First-principles data

Formula; Symmetry; System; Theory; Remark; Result; lab value
cubic Sc3Pb; Pm-3m; -; DFT (PBEsol); without LO-TO splitting; highest optical phonon frequency at Γ 206 cm^-1; -
rhombohedral AgPbSeI; R3m; -; DFT (PBEsol); -; bulk modulus K 47 GPa; -
NaSrSeCl; R3m; -; PET-OMat-S (machine-learned potential); -; E_f -1.92 eV per atom; -
orthorhombic NbIr; Cmcm; -; DFT (r2SCAN); -; "electronic density of states near the Fermi level (within about 0.2 eV) 0.634 states/eV per atom; mean carrier speed at the Fermi energy 4.114 10⁵ m/s; intraband plasma frequency ωp (isotropic average) 4.738 eV; ⟨ρλ⟩ (orientational average) 11.35 10⁻¹⁶ Ω m²"; -
zircon-type ZrSiO4; -; +4.5% (110) biaxial strain; vdW-DF-C09; -; calculated lowest direct bandgap 4.569 eV; -
scheelite-type CaZnF4; -; -; hybrid DFT (HSE06); -; calculated lowest direct bandgap 7.757 eV; -
K2CaMgAs2; P-4m2; -; DFT (PBEsol); -; "c33 43.17 GPa; c44 10.64 GPa; isotropic Poisson ratio (VRH) 0.256; longitudinal sound speed in the polycrystalline material 4.126 km/s; polycrystalline shear wave velocity 2.363 km/s; ΘD (elastic) 253.9 K"; -
tetragonal TiV3C2N2; I4/mmm; -; PET-MAD-S 1.6 (machine-learned potential); without LO-TO splitting; highest optical phonon frequency at Γ 591 cm^-1; -
monoclinic Sr2Ag4AlPbGe2; C2; -; hybrid DFT (HSE06); -; volume per atom 23.2 Å^3/atom; -
3R-CuAlO2; -; -3% biaxial strain parallel to (11-20), zero out-of-plane strain; DD-RSH-CAM; -; calculated electronic band gap 4.64 eV; -
Tl2H2I3Br; Fmm2; -0.5% biaxial strain in the (001) plane; DFT (PBEsol); -; lowest q = 0 optical phonon frequency ν_opt (minus sign if imaginary) 19.78 cm^-1; -
TaZrN2; Pmc21; -; DFT (PBEsol); -; lowest q = 0 optical phonon frequency ν_opt (minus sign if imaginary) 96.68 cm^-1; -
orthorhombic B3Sb2P; Cmc21; -; RPA@r2SCAN; -; E_f 0.04 eV per atom; -
AlB2-type CaSi2; -; -; TM; -; calculated electronic band gap 0.00 eV; CaSi2 (3-layer polytype, R-3m): band gap = 0 eV (metallic, no gap)
orthorhombic LaGaTeSe; Pmc21; -; PET-OMat-S (machine-learned potential); -; bulk modulus K 52 GPa; -
CoAu2CuSn2; Immm; -; DFT (r2SCAN); "not the ground state; doubtful"; E_f 0.03 eV per atom; -
Ba3CaMg2; P4/mmm; -; AM05; -; volume per atom 43.8 Å^3/atom; -
orthorhombic FeNiSi8; Cmmm; -; DFT (PBEsol); without LO-TO splitting; highest optical phonon frequency at Γ 469 cm^-1; -
tetragonal NbVAu2; P4/mmm; -0.75% (110) biaxial strain; DFT (PBEsol); -; volume per atom 15.8 Å^3/atom; -
orthorhombic Mg5S3SeTe; Imm2; [100]–[010] shear strain: +6.75%; r2SCAN+D3(BJ)+SOC; -; "elastic strain energy 4.282 meV per atom; shear stress σs 0.821 GPa"; -
hexagonal Mg3Ir2RhIn3; P-62m; -; DFT (r2SCAN); -; E_f -0.32 eV per atom; -
tetragonal SnCaF4; P4/mmm; -; DFT (PBEsol); -; E_f -3.07 eV per atom; -
orthorhombic perovskite KNbO3; -; [001]–[100] shear strain: +2.25%; DFT (PBEsol); -; ε(0) 61.3; unstrained KNbO3 (Amm2): static permittivity = 700 (293 K, approximate value)
tetragonal MgIrGa; I4mm; +2% (001) biaxial strain; DFT (r2SCAN); doubtful; longest Ga bond length in the first coordination shell 3.227 Å; -
tetragonal Rb2MgCdAs2; P-4m2; -; PBEsol+D3(BJ); -; orientationally averaged effective hole mass (harmonic average) 0.442 m0; -
rhombohedral ZnTe; R3m; -; DFT (PBEsol); doubtful; "mean electronic dielectric constant ε∞ 8.855; static refractive index n(0) averaged over directions 2.976"; "ZnTe (F-43m): refractive index = 3.1 (300 K, near band gap, long-wavelength side); ZnTe (zincblende, F-43m): electronic permittivity = 7.3"
tetragonal Al3CoNi2; P4/mmm; -; DFT (PBEsol); without LO-TO splitting; highest optical phonon frequency at Γ 374 cm^-1; -
Al5Ge3; P1; -; DFT (r2SCAN); doubtful: it relaxed to a cell whose proportions differ from the given one's by over 8%; lowest q = 0 optical phonon frequency ν_opt (minus sign if imaginary) 62.78 cm^-1; -
ZrCuAg; I4mm; on the lattice of ZrPdAg; mBEEF; -; "electronic density of states near the Fermi level (within about 0.2 eV) 0.506 states/eV per atom; mean carrier speed at the Fermi energy 2.279 10⁵ m/s"; -
tetragonal MnIn2; P4/mmm; -; DFT (PBEsol); -; "electronic density of states near the Fermi level (within about 0.2 eV) 0.599 states/eV per atom; mean carrier speed at the Fermi energy 4.659 10⁵ m/s; spin polarisation in the vicinity of the Fermi level -21.50 %; G_VRH 47.55 GPa; polycrystalline Young's modulus (Hill) 118.7 GPa; c11 156.3 GPa"; -
rhombohedral Sc4Zn3Si; R-3m; -; PET-MAD-S 1.6 (machine-learned potential); -; bulk modulus K 79 GPa; -
rhombohedral NiSiO3; R-3; -; DFT (PBEsol); without LO-TO splitting; highest optical phonon frequency at Γ 752 cm^-1; -